With DFT-PBEsol, we obtain for CaCo2O6 (space group P-31m) a K0 of 120 GPa. With DFT (LDA), we obtain for AgNiY2 (space group Amm2) (remark: doubtful: it includes the strain energy of another functional's geometry) a heat of formation of -0.30 eV/atom. Calculations on MnNi2Pt (space group P4/mmm) with DFT-HSE06 yield a near-Fermi-level density of states (DOS, window half-width ≈ 0.2 eV) of 0.330 states/eV per atom, a spin polarization near the Fermi level of -39.40 %, a Voigt–Reuss–Hill shear modulus of 62.53 GPa, a Young's modulus (Voigt–Reuss–Hill average) of 164.6 GPa, a C11 of 207.2 GPa and a C12 of 158.6 GPa. With MEAM (force field), we obtain for FeNi4 (space group I4/m) (remark: without LO-TO splitting) a maximum zone-center phonon frequency (no LO-TO splitting) of 281 1/cm. With DFT-HSE06, we obtain for ordered In0.5Al0.25Ga0.25Se (space group P1) ((001) plane strained biaxially by +1.6%) a theoretical Eg (direct) of 1.321 eV. Calculations on AuCuTe2 (space group P3m1) with DFT (LDA) yield a near-Fermi-level density of states (DOS, window half-width ≈ 0.2 eV) of 0.633 states/eV per atom and a Fermi velocity averaged over the Fermi surface of 5.849 10⁵ m/s. With DFT-HSE06, we obtain for palmierite-type Ba3Nb2O8 (under biaxial strain of -2.4% in the (0001) plane, other dimensions fixed) a theoretical Eg (direct) of 6.393 eV. Calculations on Ca2PF (space group Pmmn) (+1% biaxial strain in the (001) plane) with LDA (VWN) yield a theoretical Eg (direct) of 1.070 eV. Calculations on Ta3TiW4 (space group Cmmm) with DFT-PBEsol yield a near-Fermi-level density of states (DOS, window half-width ≈ 0.2 eV) of 0.993 states/eV per atom, a Voigt–Reuss–Hill shear modulus of 67.24 GPa, a Young's modulus (Voigt–Reuss–Hill average) of 184.9 GPa, a Voigt-Reuss-Hill Poisson ratio ν_VRH of 0.375, an aggregate compressional wave velocity VP of 4.456 km/s and a transverse wave speed cT in a polycrystalline solid of 1.995 km/s. Calculations on NaSe2Ta (space group P-6m2) with SCAN+rVV10 yield a heat of formation of -0.99 eV/atom. Calculations on FeMnZn4 (space group P4/mmm) with DFT-HSE06 yield a near-Fermi-level density of states (DOS, window half-width ≈ 0.2 eV) of 0.262 states/eV per atom, a spin polarization near the Fermi level of -22.08 % and a highest spin magnetic moment among all atomic sites of 4.223 μ_B. With DFT-PBEsol, we obtain for Mg2NiSi (space group P63/mmc) (remark: without LO-TO splitting) a maximum zone-center phonon frequency (no LO-TO splitting) of 349 1/cm. Calculations on Ba2H4Pd (space group I4/mmm) with DFT-HSE06 yield a theoretical bandgap energy of 2.11 eV. Calculations on AgCsH2I4 (space group I422) with DFT-PBEsol yield a volume per atom of 32.1 Å³ per atom. With PET-OMat-S (machine-learned potential), we obtain for AlBGa2N4 (space group P3m1) (remark: without LO-TO splitting) a maximum zone-center phonon frequency (no LO-TO splitting) of 1091 1/cm. With evGW0@PBEsol, we obtain for TlInO2 (space group R-3m) a theoretical bandgap energy of 1.29 eV. With r2SCAN+rVV10, we obtain for Fe2MoNSc (space group P4/mmm) (in the MoFe2GaN lattice) a near-Fermi-level density of states (DOS, window half-width ≈ 0.2 eV) of 0.506 states/eV per atom, a spin polarization near the Fermi level of -73.64 % and a highest spin magnetic moment among all atomic sites of 2.234 μ_B. With mBEEF, we obtain for AuBa2Mg (space group Amm2) a heat of formation of -0.45 eV/atom. With DFT-r2SCAN, we obtain for Mn2P (space group P4/nmm) (on the lattice of Mn2As) a theoretical bandgap energy of 0.00 eV. Measurements on unstrained Mn2P (P-62m) find a band gap of 0 eV (a metal, no gap). With DFT-r2SCAN, we obtain for ordered Hf0.5Ti0.5Au (space group P4mm) an a-axis length of 3.415 angstrom, a unit-cell parameter c of 6.198 angstrom, a density ρ of 14.25 g cm⁻³, an average distance from each atom to its closest neighbor of 2.788 angstrom, a shortest Au–neighbor distance in the first coordination shell of 2.747 angstrom and a largest Au–ligand distance in the first coordination shell of 3.415 angstrom. Calculations on Ti4NO (space group P2/m) with MACE-MPA-0 (machine-learned potential) yield a heat of formation of -1.60 eV/atom. Calculations on AgCCa2Ir (space group P4/mmm) with HSEsol yield a volume per atom of 19.8 Å³ per atom. With DFT-PBEsol, we obtain for AlCV2 (space group R3m) a K0 of 181 GPa. In the lab, AlCV2 (P63/mmc) shows a bulk modulus of 152 GPa (polycrystal, ultrasonic speeds of sound). Calculations on wolframite-type MgMoO4 (space group P2/c) with DFT-HSE06 yield a theoretical bandgap energy of 3.94 eV. As measured, MgMoO4 (C2/m) has a band gap of 4.97 eV (single crystal, optical absorption edge). With HISS, we obtain for AlGeTa (space group P4/nmm) (in the MgTaGe lattice) a theoretical bandgap energy of 0.00 eV. Calculations on Sn2Pt2S7Te (space group Cm) with DFT-PBEsol yield a wavenumber of the lowest-lying optical phonon at the Brillouin zone centre (negative if imaginary) of 65.79 1/cm. Calculations on cubic SeZn (under uniaxial strain of +4.5% in the [110] direction) with DFT-r2SCAN yield a volume per atom of 23.1 Å³ per atom. When unstrained SeZn (F-43m) is measured, the volume is 22.76 Å³/atom (diffraction). Calculations on AuCl3CsK3 (space group Pm-3m) ((111) plane strained biaxially by -1.5%) with DFT-PBEsol yield a wavenumber of the lowest-lying optical phonon at the Brillouin zone centre (negative if imaginary) of 22.57 1/cm, a mean electronic dielectric constant ε∞ of 2.761, an isotropically averaged refractive index n(λ → ∞) of 1.662 and a signed birefringence (nε − nω) of 0.003. Calculations on As2BrLaO4 (space group P4/mmm) with vdW-DF-cx yield a theoretical Eg (direct) of 0.707 eV. With AM05, we obtain for MgO5Sn2 (space group Cmcm) a theoretical bandgap energy of 1.95 eV. With DFT-r2SCAN, we obtain for Ag3AuSe2 (space group R32) (remark: without LO-TO splitting) a maximum zone-center phonon frequency (no LO-TO splitting) of 202 1/cm. Calculations on Al2Ga3N4P (space group Cm) ((010) plane strained biaxially by -1%) with DFT-HSE06 yield a volume per atom of 12.2 Å³ per atom.